## tetragonal Li₂SrBe₄O₆ in P4/ncc
r2SCAN results
heat of formation: -2.76 eV per atom

## rhombohedral Ag₃CuSb₃Se₈ in R-3m
r2SCAN results
heat of formation: -0.16 eV per atom

## C10H8CaF4O6 in C2/c
r2SCAN+rVV10 results
heat of formation: -0.92 eV per atom

## RaMoO3 in P4/mmm
r2SCAN+U results
heat of formation: -2.52 eV per atom

## tetragonal Al₂GeTe in I-42d
r2SCAN+rVV10 results
heat of formation: -0.25 eV per atom

## orthorhombic Y₃PtZn₃ in Imm2
r2SCAN results
heat of formation: -0.64 eV per atom

## CuFe5O8 in F-43m
r2SCAN+U results
heat of formation: -1.52 eV per atom

## rhombohedral Zr₄Co₃Rh in R-3m
r2SCAN results
heat of formation: -0.44 eV per atom

## La2Ni2Zn in Immm
r2SCAN results
heat of formation: -0.32 eV per atom

## tetragonal Mn₂CoIr₉ in P4/mmm
r2SCAN results
heat of formation: -0.15 eV per atom

## orthorhombic potassium monoferrite (KFeO₂) in Pbca
r2SCAN+U results
heat of formation: -1.80 eV per atom
measured: formation enthalpy -691 kJ/mol (298 K, thermochemical tables)

## Y4PSe3 in Cmmm
r2SCAN results
heat of formation: -2.05 eV per atom